{"formula": "Cr₄CoCdO₈", "sg": "F4̄3m", "xc": "PBE+U", "average volume per atom [A^3/atom]": 11}
{"formula": "PdSe", "sg": "P6₃/mmc", "xc": "PBE", "average volume per atom [A^3/atom]": 19, "measured": "PdSe (P42/mbc): volume = 19.50 Å³/atom (153 K, diffraction)"}
{"formula": "Pt₃S₂Se₄", "sg": "P3̄m1", "case": "uniaxial strain ε = +1.5% along [112̄0]", "xc": "PBE+D3(BJ)", "average volume per atom [A^3/atom]": 19}
{"formula": "beta-Si3N4", "sg": "P63/m", "case": "-2% biaxial strain in the (0001) plane", "xc": "PET-OMat-S+D3(BJ) (machine-learned potential)", "average volume per atom [A^3/atom]": 10, "measured": "unstrained Si3N4 (P63/m): volume = 10.39 Å³/atom (150 K, diffraction)"}
{"formula": "ZrHf₂SSe₅", "sg": "P3m1", "case": "(0001) plane strained biaxially by +0.8%", "xc": "MACE-MPA-0+D3(BJ) (machine-learned potential)", "average volume per atom [A^3/atom]": 24}
{"formula": "Al₃S₄", "sg": "Fd3̄m", "xc": "PBEsol", "average volume per atom [A^3/atom]": 18}
{"formula": "GaIn₄N₂As₃", "sg": "R3m", "xc": "PBEsol", "average volume per atom [A^3/atom]": 22}
{"formula": "hexagonal ZnTe", "sg": "P6₃mc", "xc": "PBEsol+D3", "average volume per atom [A^3/atom]": 27, "measured": "volume = 27.59 Å³/atom (diffraction)"}
{"formula": "Co₄GeSi₃", "sg": "R3", "case": "external pressure of 6 GPa", "xc": "PBEsol", "average volume per atom [A^3/atom]": 11}
{"formula": "Au3AsS3", "sg": "R3c", "xc": "PET-MAD-S 1.6 (machine-learned potential)", "average volume per atom [A^3/atom]": 22}
{"formula": "AgLi₅O₂S", "sg": "P4/mmm", "xc": "optB88-vdW", "average volume per atom [A^3/atom]": 14}
{"formula": "NdNiGe4", "sg": "Cmmm", "xc": "PBE", "average volume per atom [A^3/atom]": 20}